Simulation summary

2H-AlCuO$_{2}$, phosphorus at the aluminum position (PAl), 1 in 8; HSE06; theoretical widest gap in the density of states around E$_{F}$: 2.266 eV; theoretical HOMO-LUMO gap: 2.266 eV
GaSr$_{2}$BaO$_{4}$F (No. 140); vdW-DF-cx; theoretical widest gap in the density of states around E$_{F}$: 4.068 eV; theoretical HOMO-LUMO gap: 4.068 eV
indium gallium nitride InGa$_{3}$N$_{4}$ (No. 25), phosphorus at the nitrogen position (PN) (next to 2 Ga and 2 In), 1 in 16; GW (G0W0 from r2SCAN); theoretical widest gap in the density of states around E$_{F}$: 1.391 eV; theoretical HOMO-LUMO gap: 1.391 eV; vs experimental value: In0.25Ga0.75N (alloy, wurtzite, P63mc): band gap = 2.71 eV (film, spectroscopic ellipsometry)
SnB$_{2}$TiO$_{6}$ (No. 148), neutral missing oxygen atom (VO), 40-atom cell; HSE06; theoretical widest gap in the density of states around E$_{F}$: 1.880 eV; theoretical HOMO-LUMO gap: 1.880 eV
ZnInAsTe (R3m), Cl substituting for Te, 1 in 7; HSE06; theoretical widest gap in the density of states around E$_{F}$: 0.924 eV; theoretical HOMO-LUMO gap: 0.000 eV
francium scandium selenide FrScSe$_{2}$ (No. 194), radium at the francium position (RaFr), 1 in 8; LDA; theoretical widest gap in the density of states around E$_{F}$: 1.158 eV; theoretical HOMO-LUMO gap: 0.000 eV
CuBO$_{2}$ (No. 122), lead at the boron position (PbB), 1 in 10; HSE06; theoretical widest gap in the density of states around E$_{F}$: 2.599 eV; theoretical HOMO-LUMO gap: 0.112 eV; total spin moment per cell: 1 μ_B; largest single-site spin moment (m$_{max}$): 0.615 μ_B
Y$_{2}$CI$_{2}$ (No. 166), neutral missing yttrium atom (VY), 35-atom cell; r2SCAN+D3(BJ); theoretical widest gap in the density of states around E$_{F}$: 0.497 eV; theoretical HOMO-LUMO gap: 0.055 eV
Sb$_{2}$AsS$_{2}$ (No. 12); HISS; theoretical widest gap in the density of states around E$_{F}$: 0.858 eV; theoretical HOMO-LUMO gap: 0.858 eV
CdZn2Te3 (C2221); GW (G0W0 from PBEsol); theoretical widest gap in the density of states around E$_{F}$: 1.785 eV; theoretical HOMO-LUMO gap: 1.785 eV
Mn$_{2}$Sr$_{2}$OSe$_{2}$F$_{2}$ (No. 139), arsenic at the selenium position (AsSe), 1 in 8; SOGGA; theoretical widest gap in the density of states around E$_{F}$: 0.241 eV; theoretical HOMO-LUMO gap: 0.000 eV
Si8Ge3Sn5 (P1), Pb substituting for Si (site 5 of 8), 1 in 16; HSE06; theoretical widest gap in the density of states around E$_{F}$: 0.591 eV; theoretical HOMO-LUMO gap: 0.591 eV